Calculated properties

Within DFT (PBEsol), Si7C in No. 6 ((100) in-plane biaxial strain of +1%) is found to have a volume of 17.5 Å³ per atom.
Sn2Pb3SeTe4 in No. 8 was studied in PET-OMat-S (machine-learned potential), where its volume equals 33.3 Å³ per atom.
Within HSE06+D3, C6H16B2Cl4N2 in No. 2 ((001) in-plane biaxial strain of +4.5%, no out-of-plane cell relaxation) is found to have a mean distance to the nearest neighbour of 1.248 Å, a shortest distance from C to its first shell of neighbours of 1.084 Å and a longest distance from C to its first shell of neighbours of 1.092 Å.
Within MS2, iron(II) telluride in No. 194 (remark: doubtful: it includes the strain energy of another functional's geometry) is found to have a formation energy of 0.01 eV per atom.
Within r2SCAN+D3(BJ), C4N5S3 in P-1 (at 2 GPa) is found to have a lattice constant a of 4.017 Å, a lattice constant b of 8.182 Å, a lattice constant c of 9.623 Å, a density of 2.399 g/cm³, a mean distance to the nearest neighbour of 1.426 Å and a shortest distance from N to its first shell of neighbours of 1.322 Å. Measurements on C4N5S3 (P-1) find a = 4.446, b = 8.407, c = 9.671 Å (single crystal, 293 K, single-crystal X-ray diffraction, on the paper's own axes).
Within DFT (PBEsol), Cu4NpO5 in I4/m is found to have an elastic constant C44 of 21.18 GPa, a largest spin moment on one atom of 1.650 μB, a Poisson's ratio (Hill average) of 0.464, a longitudinal speed of sound in a polycrystal of 4.374 km/s, a transverse speed of sound in a polycrystal of 1.139 km/s and an elastic Debye temperature of 176.9 K.
Ag4Pd5 in No. 139 was studied in WC, where its density of states within about 0.2 eV of the Fermi level equals 0.562 states/eV per atom.
NiCaSi2 in No. 63 was studied in TM, where its density of states within about 0.2 eV of the Fermi level equals 0.404 states/eV per atom.
MgCaLi2Cl6 in No. 146 was studied in SevenNet-l3i5 (machine-learned potential), where its formation energy equals -2.01 eV per atom.
Y4SnTe4 in C2/m (-0.75% biaxial strain in the (100) plane) was studied in DFT (PBEsol), where its volume equals 30.9 Å³ per atom.
Within DFT (r2SCAN), AlPtYGe in No. 63 ((001) in-plane biaxial strain of -1.5%) is found to have a volume of 19.2 Å³ per atom.
Within SevenNet-0 (machine-learned potential), La4GeAsSe2 in No. 74 (46% unlike-species pairs, Imma ordering) is found to have a volume of 29.6 Å³ per atom.
Within rMS-RPBEl, Yb2AgAuIn4 in Amm2 (-3% uniaxial strain along [010]) (remark: doubtful) is found to have a density of states within about 0.2 eV of the Fermi level of 0.318 states/eV per atom.
Within DFT (LDA), Sn3TaS6Se2 in No. 6 is found to have a calculated band gap of 0.00 eV.
Within DFT (PBEsol), Cu3Na3P2Se2S6 in No. 1 is found to have a calculated band gap of 1.53 eV.
Within PET-OMat-S (machine-learned potential), Mn2SrF6 in No. 162 is found to have a bulk modulus of 60 GPa.